Ta2Mn3Fe (R-3m, rhombohedral) | r2SCAN meta-GGA | V/N 14 Å³ per atom
TiNbAuAl (Pmmm, orthorhombic) | r2SCAN meta-GGA | V/N 17 Å³ per atom
Zr4Co4Ge7 (I4/mmm, tetragonal) | r2SCAN meta-GGA | V/N 15 Å³ per atom
HfTaSn (P4/nmm, tetragonal) | r2SCAN meta-GGA | V/N 21 Å³ per atom
Fe2H2Br7 (P1, triclinic) | r2SCAN+U+rVV10 | V/N 27 Å³ per atom
CrP5O15 (Pc, monoclinic) | r2SCAN+U+rVV10 | V/N 13 Å³ per atom
Sc9Ni5Ge8 (Immm, orthorhombic) | r2SCAN meta-GGA | V/N 17 Å³ per atom
Y2Mn2Co15 (R-3m, rhombohedral) | r2SCAN meta-GGA | V/N 13 Å³ per atom
Sc3Sb2Te (Immm) | r2SCAN+rVV10 | V/N 25 Å³ per atom
Ba3GaPu2O9 (P-3m1, trigonal) | r2SCAN meta-GGA | V/N 15 Å³ per atom
CaNiCuSi2 (I-4m2) | r2SCAN meta-GGA | V/N 16 Å³ per atom
BaRu2Sb2 (I4/mmm) | r2SCAN+rVV10 | V/N 24 Å³ per atom
LaPd2SiP (I4mm, tetragonal) | r2SCAN meta-GGA | V/N 18 Å³ per atom
(NH4)2Cu(PO3F)2·2H2O (C2/m, monoclinic) | r2SCAN+U+rVV10 | V/N 9 Å³ per atom; vs observed: volume 8.93 Å³/atom (293 K, diffraction)
TaRu2P (Cmcm, orthorhombic) | r2SCAN meta-GGA | V/N 14 Å³ per atom
BaZn2In2 (I4/mmm, tetragonal) | r2SCAN meta-GGA | V/N 25 Å³ per atom